DFT results

PBEsol run on SnSi5 (Cmc21), Ga substituting for Si (site 2 of 5), 1 in 30 finished: electronic DOS in a window of about ±0.4 eV centered on the Fermi energy = 0.078 states/eV per atom
rev-vdW-DF2 run on Ti₂Se (C2/m, no. 12) finished: electronic DOS in a window of about ±0.4 eV centered on the Fermi energy = 0.966 states/eV per atom
r2SCAN+SOC run on BaSrMgTaO6 (F-43m), Zr substituting for Sr, 1 in 4 finished: electronic DOS in a window of about ±0.4 eV centered on the Fermi energy = 0.544 states/eV per atom
HSE06 run on MgRuCoGe (F4̄3m, no. 216), neutral antisite germanium on the ruthenium sublattice, 32-atom cell finished: electronic DOS in a window of about ±0.4 eV centered on the Fermi energy = 0.224 states/eV per atom
PBEsol run on TiNb₂Ru₄Al (R3̄m, no. 166), neutral antisite niobium on the titanium sublattice, 32-atom cell finished: electronic DOS in a window of about ±0.4 eV centered on the Fermi energy = 0.643 states/eV per atom
r2SCAN+SOC run on pyrite-type iridium oxide finished: electronic DOS in a window of about ±0.4 eV centered on the Fermi energy = 0.584 states/eV per atom
HSE12s run on Hf₃ZrBi₂P₂ (P3m1, no. 156), antimony atom occupying a bismuth lattice site (next to 6 Hf), 12.5% Sb finished: electronic DOS in a window of about ±0.4 eV centered on the Fermi energy = 0.234 states/eV per atom
r²SCAN run on SrMg₂AuGa (I4mm, no. 107), neutral vacant gallium site, 25-atom cell finished: electronic DOS in a window of about ±0.4 eV centered on the Fermi energy = 0.498 states/eV per atom
PBEsol run on La₆PAs₅ (C2/m, no. 12) finished: electronic DOS in a window of about ±0.4 eV centered on the Fermi energy = 0.189 states/eV per atom
HSE06 run on CuCo₂Sn₂ (Pmma, no. 51) finished: electronic DOS in a window of about ±0.4 eV centered on the Fermi energy = 0.195 states/eV per atom, spin polarization near E_F = 21.09 %, max. atomic spin moment m_s = 1.635 Bohr magnetons
r2SCAN+D4 run on Ba₈CuGa₂ (C2/m, no. 12) finished: electronic DOS in a window of about ±0.4 eV centered on the Fermi energy = 0.951 states/eV per atom
PBEsol run on Zr4IrGa (P4/mcc), neutral Ga vacancy, 24-atom cell finished: electronic DOS in a window of about ±0.4 eV centered on the Fermi energy = 1.203 states/eV per atom
r2SCAN+D3(BJ) run on SrZn₃ (C2/m, no. 12), aluminum atom occupying a zinc lattice site (site 3 of 3), 1 in 27 finished: electronic DOS in a window of about ±0.4 eV centered on the Fermi energy = 0.437 states/eV per atom
HISS run on ZrVRh₆ (P4/mmm, no. 123), neutral antisite zirconium on the vanadium sublattice, 32-atom cell finished: electronic DOS in a window of about ±0.4 eV centered on the Fermi energy = 0.461 states/eV per atom
HSE06 run on 6R-CaSi2 (R-3m) finished: electronic DOS in a window of about ±0.4 eV centered on the Fermi energy = 0.126 states/eV per atom
BLYP run on Sr₂Ir₃PtGa₄ (P4̄m2, no. 115), silicon atom occupying a gallium lattice site (site 1 of 3), 1 in 16 finished: electronic DOS in a window of about ±0.4 eV centered on the Fermi energy = 0.392 states/eV per atom
LAK run on Nb₄InC₂Se (P6̄m2, no. 187), nitrogen atom occupying a carbon lattice site, 25% N finished: electronic DOS in a window of about ±0.4 eV centered on the Fermi energy = 0.450 states/eV per atom
HSE06 run on half-Heusler YbPtSb, neutral vacant platinum site, 24-atom cell finished: electronic DOS in a window of about ±0.4 eV centered on the Fermi energy = 0.961 states/eV per atom
PBEsol run on Pt2CuGa (I4/mmm), neutral Cu vacancy, 32-atom cell finished: electronic DOS in a window of about ±0.4 eV centered on the Fermi energy = 0.280 states/eV per atom
HSE06 run on Ca₂Pd₄SnGe₃ (C222, no. 21), aluminum atom occupying a germanium lattice site (4-fold site), 1 in 9 finished: electronic DOS in a window of about ±0.4 eV centered on the Fermi energy = 0.364 states/eV per atom
PBEsol run on manganese diboride (P6/mmm, no. 191) finished: electronic DOS in a window of about ±0.4 eV centered on the Fermi energy = 0.267 states/eV per atom, max. atomic spin moment m_s = 2.182 Bohr magnetons [expt.: ordered moment 2.6 μB (powder, for Mn, neutron diffraction)]
LDA run on ZrV₅Ir₂ (P4̄m2, no. 115) finished: electronic DOS in a window of about ±0.4 eV centered on the Fermi energy = 0.875 states/eV per atom
LDA run on Sr₄YSe₅ (I4/m, no. 87), neutral vacant selenium site (next to 4 Sr and 2 Y), 30-atom cell finished: electronic DOS in a window of about ±0.4 eV centered on the Fermi energy = 0.323 states/eV per atom
PBEsol run on Zr₄NiGa (I422, no. 97), manganese atom occupying a nickel lattice site, 1 in 4 finished: electronic DOS in a window of about ±0.4 eV centered on the Fermi energy = 1.167 states/eV per atom, spin polarization near E_F = -2.26 %, net spin magnetisation per cell = 1.192 Bohr magnetons, max. atomic spin moment m_s = 1.549 Bohr magnetons
HSE06 run on L12 TiPd₃ (Pm3̄m, no. 221), scandium atom occupying a titanium lattice site, 25% Sc (remark: doubtful: the average over energy may be far from the value at the Fermi level itself, and can even change the other way) finished: electronic DOS in a window of about ±0.4 eV centered on the Fermi energy = 0.119 states/eV per atom
r2SCAN+D3(BJ) run on 1T-NbSe2 (P-3m1), Sb substituting for Nb, 1 in 9 finished: electronic DOS in a window of about ±0.4 eV centered on the Fermi energy = 0.452 states/eV per atom
HSEsol run on LaRh₂GaGe (I4mm, no. 107) finished: electronic DOS in a window of about ±0.4 eV centered on the Fermi energy = 0.376 states/eV per atom
r²SCAN run on Fe₃PbGe₂ (P6/mmm, no. 191) finished: electronic DOS in a window of about ±0.4 eV centered on the Fermi energy = 0.582 states/eV per atom, spin polarization near E_F = -17.32 %, max. atomic spin moment m_s = 2.235 Bohr magnetons
r2SCAN-L run on Al₅AsSe₄ (Immm, no. 71) finished: electronic DOS in a window of about ±0.4 eV centered on the Fermi energy = 0.336 states/eV per atom
r²SCAN run on Sc₂Ni₉Ga (P4/mmm, no. 123), iron atom occupying a nickel lattice site (site 3 of 4), 1 in 36 finished: electronic DOS in a window of about ±0.4 eV centered on the Fermi energy = 0.599 states/eV per atom, spin polarization near E_F = -54.29 %, net spin magnetisation per cell = 10.62 Bohr magnetons, max. atomic spin moment m_s = 3.022 Bohr magnetons
r²SCAN run on CaMgCu (Pbcm), neutral Ar interstitial, 24-atom cell finished: electronic DOS in a window of about ±0.4 eV centered on the Fermi energy = 0.474 states/eV per atom
r2SCAN+rVV10 run on MnAuCu6 (P-6m2), neutral Cu vacancy (site 1 of 2), 24-atom cell (remark: not the ground state) finished: electronic DOS in a window of about ±0.4 eV centered on the Fermi energy = 0.360 states/eV per atom, spin polarization near E_F = -13.15 %, net spin magnetisation per cell = 12.75 Bohr magnetons, max. atomic spin moment m_s = 4.152 Bohr magnetons